First-principles data

Crystal; Space group; Case; Theory; Remark; Result; experimental value
Ga₃P₂As; I4̄m2; cell parameters taken from In₃P₂As; GFN1-xTB (tight binding); -; "arithmetic mean of the Voigt and Reuss shear moduli 26.06 GPa; polycrystalline Young's modulus (Hill) 59.69 GPa; c11 64.89 GPa; c12 6.69 GPa; c13 12.63 GPa; c33 58.44 GPa"; -
Li₃LaPSb; P3m1; -; SevenNet-0 (machine-learned potential); -; "arithmetic mean of the Voigt and Reuss shear moduli 22.75 GPa; polycrystalline Young's modulus (Hill) 59.32 GPa; c11 91.17 GPa; c12 30.52 GPa; c13 31.71 GPa; c33 82.93 GPa"; -
MgO; F-43m; -; SevenNet-0 (machine-learned potential); -; "arithmetic mean of the Voigt and Reuss shear moduli 45.46 GPa; polycrystalline Young's modulus (Hill) 120.0 GPa; E − E_WZ 16.74 meV/atom; Hill-averaged Poisson ratio 0.320; longitudinal acoustic velocity (polycrystalline average) 7.943 km s⁻¹; aggregate shear-wave velocity V_S 4.090 km s⁻¹"; "MgO (Fm-3m): longitudinal speed of sound 9.692 km/s; MgO (periclase, Fm-3m): transverse speed of sound 6.041 km/s (298 K, isotropic average from single crystal, ultrasonic interferometry); MgO (phase not stated): Poisson's ratio 0.18 (zero pressure); MgO (rock salt, Fm-3m): shear modulus 130 GPa (293 K); MgO (rock-salt, Fm-3m): Young's modulus 300 GPa"
rocksalt yttrium mononitride; Fm3̄m; -; PET-OMat-S (machine-learned potential); -; "arithmetic mean of the Voigt and Reuss shear moduli 118.7 GPa; polycrystalline Young's modulus (Hill) 283.2 GPa; c11 304.9 GPa; c12 78.02 GPa; c44 122.4 GPa; Hill-averaged Poisson ratio 0.193"; -
Hf₂NbC₂N; P3m1; -; PET-MAD-S 1.6 (machine-learned potential); -; "arithmetic mean of the Voigt and Reuss shear moduli 159.5 GPa; polycrystalline Young's modulus (Hill) 391.7 GPa; c11 450.5 GPa; c12 125.0 GPa; c13 147.0 GPa; c33 418.4 GPa"; -
In₂SeS; R3m; -; SevenNet-l3i5+D3(BJ) (machine-learned potential); -; "arithmetic mean of the Voigt and Reuss shear moduli 12.06 GPa; polycrystalline Young's modulus (Hill) 32.08 GPa; c11 68.24 GPa; c12 34.86 GPa; c13 13.48 GPa; c33 41.35 GPa"; -
TaNb₄P₅; P6̄m2; -; PET-OMat-S (machine-learned potential); -; "arithmetic mean of the Voigt and Reuss shear moduli 117.7 GPa; polycrystalline Young's modulus (Hill) 291.7 GPa; c11 270.1 GPa; c12 119.8 GPa; c13 125.5 GPa; c33 436.8 GPa"; -
α-tungsten carbide; -; cell parameters taken from WN; PET-OMat-S (machine-learned potential); -; "arithmetic mean of the Voigt and Reuss shear moduli 275.2 GPa; polycrystalline Young's modulus (Hill) 673.1 GPa; c11 783.3 GPa; c12 239.1 GPa; c13 197.5 GPa; c33 808.8 GPa"; "unstrained WC (P-6m2): shear modulus 270 GPa (ceramic, typical value), C11 720 GPa (single crystal, ultrasonic pulse-echo), C12 254 GPa (single crystal, ultrasonic pulse-echo), C13 267 GPa (single crystal), C33 972 GPa (single crystal); unstrained WC (hexagonal, P-6m2): Young's modulus 720 GPa"
CoNi₂Pd; P2/m; -; SevenNet-l3i5 (machine-learned potential); -; "arithmetic mean of the Voigt and Reuss shear moduli 75.92 GPa; polycrystalline Young's modulus (Hill) 203.6 GPa; Hill-averaged Poisson ratio 0.341; longitudinal acoustic velocity (polycrystalline average) 5.706 km s⁻¹; aggregate shear-wave velocity V_S 2.806 km s⁻¹; θ_D from elastic constants 407.8 K"; -
L12 yttrium trialuminide; -; -; PET-MAD-S 1.6 (machine-learned potential); -; "arithmetic mean of the Voigt and Reuss shear moduli 59.30 GPa; polycrystalline Young's modulus (Hill) 138.5 GPa; c11 138.6 GPa; c12 34.96 GPa; c44 64.91 GPa; Hill-averaged Poisson ratio 0.168"; -
ScGaN2; P3m1; on the lattice of ScAlN2; PET-MAD-S 1.6 (machine-learned potential); -; "arithmetic mean of the Voigt and Reuss shear moduli 59.75 GPa; polycrystalline Young's modulus (Hill) 161.7 GPa; c11 282.6 GPa; c12 140.9 GPa; c13 144.4 GPa; c33 229.2 GPa"; -
Mn₂PtNi₅; P4/mmm; -; PET-OMat-S (machine-learned potential); -; "arithmetic mean of the Voigt and Reuss shear moduli 91.57 GPa; polycrystalline Young's modulus (Hill) 232.3 GPa; c11 242.4 GPa; c12 129.2 GPa; c13 131.7 GPa; c33 234.0 GPa"; -
CrZrN₂; P4/mmm; -; PET-OMat-S (machine-learned potential); -; "arithmetic mean of the Voigt and Reuss shear moduli 125.8 GPa; polycrystalline Young's modulus (Hill) 312.4 GPa; c11 370.2 GPa; c12 124.1 GPa; c13 101.5 GPa; c33 421.2 GPa"; -
rutile germania; -; -; PBEsol; -; "arithmetic mean of the Voigt and Reuss shear moduli 133.4 GPa; polycrystalline Young's modulus (Hill) 335.4 GPa; c11 295.9 GPa; c12 172.0 GPa; c13 166.8 GPa; c33 533.4 GPa"; shear modulus 150.8 GPa (rutile structure, 298 K, isotropic average), Young's modulus 378 GPa (tetragonal, isotropic average), C11 337.2 GPa (single crystal, ultrasonics), C12 188.2 GPa (single crystal, ultrasonics), C13 187.4 GPa (rutile structure, 298 K), C33 599.4 GPa (single crystal, ultrasonics)
CuHfTiP₃; Pmm2; -; PET-OMat-S (machine-learned potential); -; "arithmetic mean of the Voigt and Reuss shear moduli 27.05 GPa; polycrystalline Young's modulus (Hill) 75.49 GPa; Hill-averaged Poisson ratio 0.395; longitudinal acoustic velocity (polycrystalline average) 4.794 km s⁻¹; aggregate shear-wave velocity V_S 1.995 km s⁻¹; θ_D from elastic constants 269.0 K"; -
GaAlAsSb; Pmm2; -; PET-OMAD-S (machine-learned potential); -; "arithmetic mean of the Voigt and Reuss shear moduli 32.24 GPa; polycrystalline Young's modulus (Hill) 81.09 GPa; Hill-averaged Poisson ratio 0.258; Vickers hardness predicted by an empirical model 4.868 GPa; longitudinal acoustic velocity (polycrystalline average) 4.570 km s⁻¹; aggregate shear-wave velocity V_S 2.610 km s⁻¹"; -
AuCuSnBi; P2/m; -; MACE-MPA-0 (machine-learned potential); -; "arithmetic mean of the Voigt and Reuss shear moduli 18.91 GPa; polycrystalline Young's modulus (Hill) 51.85 GPa; Hill-averaged Poisson ratio 0.371; longitudinal acoustic velocity (polycrystalline average) 2.938 km s⁻¹; aggregate shear-wave velocity V_S 1.331 km s⁻¹; θ_D from elastic constants 157.4 K"; -
hexagonal gallium(II) telluride; P6₃/mmc; -; rev-vdW-DF2; doubtful; "arithmetic mean of the Voigt and Reuss shear moduli 15.86 GPa; polycrystalline Young's modulus (Hill) 39.02 GPa; c11 70.67 GPa; c12 18.46 GPa; c13 7.71 GPa; c33 30.01 GPa"; -
Ir2PtNi; Pmmm; -; PET-OMat-S (machine-learned potential); -; "arithmetic mean of the Voigt and Reuss shear moduli 123.6 GPa; polycrystalline Young's modulus (Hill) 322.8 GPa; Hill-averaged Poisson ratio 0.306; longitudinal acoustic velocity (polycrystalline average) 4.825 km s⁻¹; aggregate shear-wave velocity V_S 2.550 km s⁻¹; θ_D from elastic constants 352.6 K"; -
Au₂ScGaSe₄; P3̄m1; -; PBE; doubtful; "arithmetic mean of the Voigt and Reuss shear moduli 13.16 GPa; polycrystalline Young's modulus (Hill) 36.37 GPa; c11 53.13 GPa; c12 31.02 GPa; c13 41.53 GPa; c33 209.6 GPa"; -
Sn2GeS3; P-3m1; -; PBE; -; "arithmetic mean of the Voigt and Reuss shear moduli 36.39 GPa; polycrystalline Young's modulus (Hill) 89.79 GPa; c11 101.1 GPa; c12 26.23 GPa; c13 40.30 GPa; c33 90.22 GPa"; -
HfZr₄N₅; C2/m; -; MACE-MPA-0 (machine-learned potential); -; "arithmetic mean of the Voigt and Reuss shear moduli 128.6 GPa; polycrystalline Young's modulus (Hill) 330.3 GPa; Hill-averaged Poisson ratio 0.284; longitudinal acoustic velocity (polycrystalline average) 7.124 km s⁻¹; aggregate shear-wave velocity V_S 3.913 km s⁻¹; θ_D from elastic constants 565.3 K"; -
HfZrO4; Cmmm; -; SevenNet-l3i5+D3(BJ) (machine-learned potential); -; "arithmetic mean of the Voigt and Reuss shear moduli 89.89 GPa; polycrystalline Young's modulus (Hill) 236.0 GPa; energy relative to the Pmmn phase 17.26 meV/atom; Hill-averaged Poisson ratio 0.313; longitudinal acoustic velocity (polycrystalline average) 6.779 km s⁻¹; aggregate shear-wave velocity V_S 3.537 km s⁻¹"; -
Cu₂AlGaO₄; P3̄m1; -; PBEsol; -; "arithmetic mean of the Voigt and Reuss shear moduli 71.53 GPa; polycrystalline Young's modulus (Hill) 189.2 GPa; c11 271.5 GPa; c12 85.09 GPa; c13 105.8 GPa"; -
ZrSn₃Se₈; R3̄m; -; PET-OMat-S (machine-learned potential); -; "arithmetic mean of the Voigt and Reuss shear moduli 19.62 GPa; polycrystalline Young's modulus (Hill) 48.85 GPa; c11 59.93 GPa; c12 18.38 GPa; c13 16.81 GPa; c33 63.56 GPa"; -
AgCuSn2; Pnnm; -; MACE-MPA-0 (machine-learned potential); -; "arithmetic mean of the Voigt and Reuss shear moduli 11.39 GPa; polycrystalline Young's modulus (Hill) 32.07 GPa"; -
TaHfW₂N₄; Cm; -; PET-MAD-S 1.6 (machine-learned potential); -; "arithmetic mean of the Voigt and Reuss shear moduli 189.1 GPa; polycrystalline Young's modulus (Hill) 467.0 GPa; maximum zone-centre vibrational frequency of the computational cell 645.8 1/cm; E_rel (reference: Pmm2 ordering, 44% unlike pairs) 0.204 meV/atom; Hill-averaged Poisson ratio 0.234; longitudinal acoustic velocity (polycrystalline average) 5.976 km s⁻¹"; -
ZrPtS₂Te₂; Cm; -; PET-MAD-S 1.6 (machine-learned potential); -; "arithmetic mean of the Voigt and Reuss shear moduli 16.89 GPa; polycrystalline Young's modulus (Hill) 44.06 GPa"; -
Mg₄SeTe₃; P4̄m2; -; MACE-MPA-0 (machine-learned potential); -; "arithmetic mean of the Voigt and Reuss shear moduli 13.44 GPa; polycrystalline Young's modulus (Hill) 36.19 GPa; c11 61.95 GPa; c12 22.40 GPa; c13 33.26 GPa; c33 51.98 GPa"; -
Y₆AlGaN₈; C2/m; -; SevenNet-l3i5 (machine-learned potential); -; "arithmetic mean of the Voigt and Reuss shear moduli 73.71 GPa; polycrystalline Young's modulus (Hill) 193.7 GPa; Hill-averaged Poisson ratio 0.314; longitudinal acoustic velocity (polycrystalline average) 6.882 km s⁻¹; aggregate shear-wave velocity V_S 3.583 km s⁻¹; θ_D from elastic constants 502.4 K"; -
HfO2; P63mc; -; PBE+D3(BJ); -; "arithmetic mean of the Voigt and Reuss shear moduli 53.67 GPa; polycrystalline Young's modulus (Hill) 130.4 GPa; c11 379.5 GPa; c12 94.39 GPa; c13 26.92 GPa"; "HfO2 (P21/c): shear modulus 109.2 GPa (powder, sonic resonance at room temperature); HfO2 (phase not stated): Young's modulus 220 GPa"
aluminium oxychloride; Pmmn; -; PET-OMAD-S+D3(BJ) (machine-learned potential); -; "arithmetic mean of the Voigt and Reuss shear moduli 43.30 GPa; polycrystalline Young's modulus (Hill) 104.0 GPa; Hill-averaged Poisson ratio 0.201"; -